Calculated properties

According to r²SCAN+rVV10, the point defect V_S (q = 0) in Zr3N2S in P63/mmc (48-atom cell) has a density of states N(E) averaged over approximately E_F ± 0.4 eV of 0.337 states/eV per atom.
At the DFT (r2SCAN) level, the point defect Ge_Al in IrCoPtAl intermetallic in P4mm (12.5% Ge) shows a density of states N(E) averaged over approximately E_F ± 0.4 eV of 0.499 states/eV per atom, a spin polarisation in the vicinity of the Fermi level of -38.55 %, a total spin moment per cell of 20.79 μ_B and a largest on-site spin moment of 2.206 μ_B.
According to SevenNet-0 (machine-learned potential), the lutetium molybdenum tungsten nitride Lu2MoWN6 in R3 has an E_f of -1.0 eV/atom.
At the r²SCAN+D3(BJ) level, the point defect Br_Se in TaMoS3Se in R3m (1 in 4) shows a density of states N(E) averaged over approximately E_F ± 0.4 eV of 0.397 states/eV per atom.
At the r²SCAN+D3(BJ)-ATM level, the (010) face of calcium niobium oxide CaNb2O6 in C2/m (5.7 Å film) shows a valence band maximum below the vacuum level of 6.8 eV.
According to vdW-DF3-opt1, perovskite SrHfS3 (remark: doubtful: it includes the strain energy of another functional's geometry) has an E_f of -2.0 eV/atom.
According to HSE12s, Mo6ScCo17 intermetallic in C2 has a density of states N(E) averaged over approximately E_F ± 0.4 eV of 0.476 states/eV per atom.
When UPtAl (P-62m) is measured, the ordered moment is 1.18 μB (for U, 2 K, polarised neutron diffraction in 9.6 T). At the PBEsol+SOC level, UPtAl intermetallic in P-62m shows a density of states N(E) averaged over approximately E_F ± 0.4 eV of 1.715 states/eV per atom, a largest on-site spin moment of 1.520 μ_B and a largest orbital moment magnitude on any atom of 1.854 μ_B.
At the HISS level, the point defect Zr_Ta in tantalum niobium manganese boride TaNbMnB4 in Imm2 (1 in 5) shows a density of states N(E) averaged over approximately E_F ± 0.4 eV of 0.166 states/eV per atom, a spin polarisation in the vicinity of the Fermi level of 3.71 %, a total spin moment per cell of 14.13 μ_B and a largest on-site spin moment of 3.388 μ_B.
At the hybrid DFT (HSE06) level, the point defect O_i (q = 0) in PbPoMnO6 in P312 (27-atom cell) shows a calculated ε(lowest unoccupied) − ε(highest occupied) of 1.044 eV, a total spin moment per cell of 11 μ_B and a largest on-site spin moment of 2.926 μ_B.
At the hybrid DFT (HSE06) level, the point defect Ti_Nb in Nb2Pd intermetallic in Fmmm (1 in 18) shows a substitution energy E_sub of 0.0 eV.
According to DFT-PBEsol, the (10-11) face of V5Co8 intermetallic in R-3m (3.9 Å film) has a calculated E_g of 0.0 eV.